We ran DFT (PBEsol) on K5CuP2 (R-3m) (remark: doubtful) and found that its hole mass (harmonic mean over directions) is 2.193 m_e.
We ran vdW-DF2 on Cd2GaZr (I4/mmm) and found that its density of states within about 0.2 eV of the Fermi level is 0.878 states/eV per atom and its mean Fermi velocity is 3.912 10⁵ m/s.
We ran PET-MAD-S 1.6 (machine-learned potential) on Sn4PbS5 (R-3m) and found that its lowest optical phonon at the zone centre (negative if imaginary) is -54.63 cm⁻¹.
We ran optB86b-vdW on Ni2FeTi (I4/mmm) (in the TiFePt2 lattice) (remark: doubtful) and found that its density of states within about 0.2 eV of the Fermi level is 0.913 states/eV per atom, its mean Fermi velocity is 2.775 10⁵ m/s, its spin polarisation near the Fermi level is -54.11 % and its largest spin moment on one atom is 2.516 μB.
When IrRuO4 (Pmn2_1) ((001)-plane biaxial strain: +1.2%) is calculated with DFT-LDA (remark: doubtful: the average over energy may be far from the value at the Fermi level itself, and can even change the other way), the density of states within about 0.4 eV of the Fermi level is 0.542 states/eV per atom.
When chalcopyrite AlAgSe2 is calculated with WC, the volume is 24.1 Å³ per atom. In experiments on it, the volume is 23.83 Å³/atom (diffraction).
When TaAu3Te4 (P-42m) ((001)-plane biaxial strain: +1%) is calculated with optB88-vdW, the density of states within about 0.2 eV of the Fermi level is 0.100 states/eV per atom.
We ran OFR2 on CuIr3Zr2Si4 (P-4m2) and found that its formation energy is -0.79 eV per atom.